FeSc (space group Pm3̄m, #221)
functional: r²SCAN+rVV10
formation energy: 0.10 eV/atom

BiPtBaO₆ (space group P312, #149)
functional: DFT (PBEsol)
formation energy: -1.27 eV/atom

AlGaNAs (space group P222₁, #17)
functional: DFT-LDA
remark: doubtful: it includes the strain energy of another functional's geometry
formation energy: -0.57 eV/atom

Zr₂Ta₄C₃ (space group P3m1, #156)
functional: r²SCAN-L
remark: doubtful: it includes the strain energy of another functional's geometry
formation energy: -0.63 eV/atom

TaWGeSi3 (space group P4mm)
functional: PET-OMAD-S (machine-learned potential)
formation energy: -0.37 eV/atom

AuRuMo (space group I4mm, #107)
functional: r2SCAN meta-GGA
formation energy: 0.23 eV/atom

FeCo4Ni (space group P3m1)
functional: r2SCAN meta-GGA
formation energy: 0.01 eV/atom

ScTaC2 (space group R3m)
functional: DFT (PBEsol)
formation energy: -0.36 eV/atom

Ba2AuAs (space group R3m)
functional: PET-OMat-S (machine-learned potential)
formation energy: -0.91 eV/atom

TiCu₃ (space group Fm3̄m, #225)
functional: DFT (PBEsol)
formation energy: -0.08 eV/atom

ZnPt2Si2 (space group C2/m)
functional: PET-OMAD-S (machine-learned potential)
formation energy: -0.54 eV/atom

Sn₂ZrHfS₈ (space group I4̄m2, #119)
functional: rev-vdW-DF2
formation energy: -0.94 eV/atom

Al₂InZr (space group I4̄m2, #119)
functional: rev-vdW-DF2
formation energy: -0.36 eV/atom

IrCuS₂ (space group R3̄m, #166)
functional: DFT (PBEsol)
formation energy: -0.30 eV/atom

WTaNb2C2 (space group P3m1)
functional: mBEEF
remark: doubtful: it includes the strain energy of another functional's geometry
formation energy: -0.42 eV/atom

In₃LiBa (space group I4̄m2, #119)
functional: MACE-MPA-0 (machine-learned potential)
formation energy: -0.37 eV/atom

Au2In3 (space group P-3m1)
functional: MS-PBEl
formation energy: -0.22 eV/atom

Mo₉WNb₂ (space group Immm, #71)
functional: HSE06 hybrid DFT
formation energy: -0.07 eV/atom

Zr2ZnN (space group R-3m)
functional: PET-OMat-S (machine-learned potential)
formation energy: -1.03 eV/atom

Rb₂HOCl (space group P2₁/m, #11)
functional: DFT-LDA
remark: doubtful: it includes the strain energy of another functional's geometry
formation energy: -1.75 eV/atom

TaAl₂LiO₆ (space group Pnnm, #58)
functional: MACE-MPA-0 (machine-learned potential)
formation energy: -2.90 eV/atom

Cd₂PbTe₃ (space group Cc, #9)
functional: r2SCAN meta-GGA
formation energy: -0.45 eV/atom

AgCu₃Mg₂Ca₆ (space group I4mm, #107)
functional: DFT (PBEsol)
formation energy: -0.07 eV/atom

GaCu₂Ag (space group P6̄m2, #187)
functional: optB88-vdW
remark: doubtful: it includes the strain energy of another functional's geometry
formation energy: 0.09 eV/atom

LiScCaS₃ (space group C2/m, #12)
functional: GAM
remark: doubtful: it includes the strain energy of another functional's geometry
formation energy: -1.50 eV/atom

Pt₄Nb (space group I4/m, #87)
functional: MS2
remark: doubtful: it includes the strain energy of another functional's geometry
formation energy: -0.54 eV/atom

MoRh5 (space group P-62m)
functional: DFT-LDA
formation energy: -0.18 eV/atom

Mg2ScAl (space group P4/mmm)
functional: RPA@r²SCAN
formation energy: -0.20 eV/atom

Zn₂GeO₄ (space group Cmmm, #65)
functional: MACE-MPA-0 (machine-learned potential)
formation energy: -1.59 eV/atom

GaCuPdTi (space group F4̄3m, #216)
functional: DFT (PBEsol)
formation energy: -0.49 eV/atom

AlB2-type NbB2 (space group P6/mmm)
functional: RPA@r²SCAN
formation energy: -0.73 eV/atom
measured: formation enthalpy -0.854 eV/atom (298 K, oxygen bomb calorimetry)

Ni₂CoBa₆Ge₃ (space group Cm, #8)
functional: DFT-LDA
remark: doubtful: it includes the strain energy of another functional's geometry
formation energy: -0.36 eV/atom